Formula	Space group	System	measured	Theory	Remark	Result
SrMgSn₃	No. 107	-	-	r2SCAN meta-GGA	-	density 5.15 g/cm³; energy above competing phases 136 meV/atom; cohesive energy 2.96 eV/atom; states at Fermi level 0.39 per eV per atom
Ba₂PbO₃	No. 71	-	-	HSE06 hybrid DFT	-	theoretical least direct gap 3.26 eV
NaPtH₃	No. 221	-	-	GGA-PBEsol	-	density 7.92 g/cm³; states at Fermi level 0.11 per eV per atom
hexagonal zirconium monophosphide	-	-	-	r2SCAN meta-GGA	-	phonon-limited resistivity at 300 K 29.7 μΩ cm
LuPdZn	No. 189	-	-	GGA-PBE	-	volume 19.1 Å³/atom
Cs2Cd2IBr5	I422	-	-	r2SCAN+rVV10	-	volume 34.3 Å³/atom
MoSi2-type Ti2Pd	I4/mmm	-	-	GGA-PBEsol	-	phonon-limited resistivity at 300 K 15.1 μΩ cm
Li₅BCH₂	No. 187	-	-	r2SCAN meta-GGA	-	phonon-limited resistivity at 300 K along the best direction in r2SCAN 12.84 μΩ cm
CaZn2N2	P-3m1	-	-	HSE06 hybrid DFT	-	volume 12.3 Å³/atom
delafossite silver nickel oxide	No. 166	-	-	GGA-PBE	-	energy of formation -0.58 eV/atom
Li2SO4	R3c	-	Li2SO4 (P21/c): volume 11.70 Å³/atom (diffraction), formation enthalpy -1434.4 kJ/mol (298 K)	a learned potential, on a structure that the potential relaxed and DFT didn't	-	volume by a learned potential, on a structure that it relaxed and DFT didn't 14.66 Å³ per atom; formation energy by a learned potential, on a structure that it relaxed and DFT didn't -2.094 eV per atom; energy above rivals by a learned potential, on a structure that it relaxed and DFT didn't 74 meV per atom
PbSb₂S₄	No. 166	-	-	rev-vdW-DF2	-	net moment 0.00 μB/atom
double perovskite Sr₂YSbO₆	-	-	-	r2SCAN meta-GGA	-	net moment 0.00 μB/atom
half-Heusler MgCuSn	-	-	-	phonons alone in r2SCAN, at 300 K	-	mean free path of electrons at 300 K in r2SCAN 19.1 nm
CoPS (cobalt phosphosulphide)	No. 10	-	-	r2SCAN meta-GGA	-	volume 13.5 Å³/atom
K₂CdSn	No. 63	temperature: 300, doping: 20	-	r2SCAN meta-GGA	-	conductivity mass with 10²⁰ electrons per cm³ at 300 K 0.53 mₑ; complexity factor with 10²⁰ electrons per cm³ at 300 K 1.9; peak power factor with electrons at 300 K for 10 fs 5.8 μW/(cm K²); peak power factor with electrons at 300 K for 10 fs along the best axis 14.7 μW/(cm K²); ratio of the best axis's peak power factor with electrons at 300 K to the worst axis's at that doping 12.5; conductivity mass with 10²⁰ holes per cm³ at 300 K 0.91 mₑ
AgZn₂InSe₄	No. 121	-	-	r2SCAN meta-GGA	-	net moment 0.00 μB/atom
CaIr₂P₂	No. 154	-	volume 17.74 Å³/atom (diffraction)	r2SCAN meta-GGA	-	volume 17.8 Å³/atom
Ba2LuNbO6	Fm-3m	-	-	r2SCAN meta-GGA	-	volume 14.7 Å³/atom
ZrSCl	Pmmn	-	-	GGA-PBEsol	-	net moment 0.00 μB/atom
Ba₂ZnSb₂	No. 72	temperature: 300	-	Boltzmann equation in PET-MAD, on a structure that the potential relaxed and DFT didn't	-	mean lattice thermal conductivity at 300 K by the Boltzmann equation in a learned potential 1.15 W/(m K); lattice thermal conductivity in its best direction at 300 K by the Boltzmann equation in a learned potential 1.43 W/(m K); lattice thermal conductivity in its worst direction at 300 K by the Boltzmann equation in a learned potential 0.87 W/(m K); ratio of the best direction's lattice thermal conductivity to the worst's at 300 K by the Boltzmann equation in a learned potential 1.65; mean lattice thermal conductivity with one isotope of each element at 300 K by the Boltzmann equation in a learned potential 1.15 W/(m K); mean width of the phonons, as a share of their frequency, at 300 K by the Boltzmann equation in a learned potential 2.3 %
Rb₂Si₃O₇	No. 166	-	-	r2SCAN meta-GGA	-	static permittivity 8.0
TiNi₂Cu	No. 59	-	-	r2SCAN meta-GGA	-	volume 11.8 Å³/atom
BaPd2As2	P4/mmm	-	-	r2SCAN meta-GGA	-	density 7.45 g/cm³; energy above competing phases -14 meV/atom; cohesive energy 4.05 eV/atom; states at Fermi level 0.25 per eV per atom
Na2HfCl6	P-31m	-	-	r2SCAN+rVV10	-	volume 24.5 Å³/atom
TaO₂ (tantalum(IV) oxide)	No. 141	-	-	r2SCAN, for the best-conducting or the mean polarisation	-	energy of the lowest plasmon for the best-conducting or the mean polarisation 2.88 eV
Ni3MnO6	R3	-	-	r2SCAN+U	-	largest atomic moment 2.54 μB; magnetisation 0.13 T; lead of parallel spins over the best other order -28 meV per magnetic atom
tetragonal perovskite barium zirconium trisulfide	-	-	BaZrS3 (distorted perovskite (GdFeO3 type), Pnma): static permittivity 80 (single crystal, impedance spectroscopy)	r2SCAN+rVV10	-	static permittivity 71.4
YRu₃Si₂	No. 191	-	-	r2SCAN meta-GGA	-	volume 16.0 Å³/atom
NaH₂S(SeH)	No. 26	-	-	r2SCAN meta-GGA	-	electronic permittivity by r2SCAN 3.13
CsWF₇ (cesium heptafluorotungstate(VI))	No. 205	-	-	r2SCAN meta-GGA	without LO-TO splitting	top optical phonon 698 cm-1
Tl₃VO₄ (thallium(I) orthovanadate)	No. 147	-	-	r2SCAN+rVV10	-	density-of-states mass of the electrons 3.88 mₑ; electron mass in the lightest direction 1.13 mₑ; electron mass in the heaviest direction 1.64 mₑ; electrons' distance to the next band at their edge 0.19 eV; density-of-states mass of the holes 1.59 mₑ; hole mass in the lightest direction 0.82 mₑ